[PBE] Sr2ZnS3 (Pnma), biaxial ε∥ = -1.2%, (001) plane: average volume per atom = 23.7 A^3/atom
[PBE] Ti4AlN3 MAX phase: average volume per atom = 11.4 A^3/atom [measured: volume = 11.33 Å³/atom (diffraction)]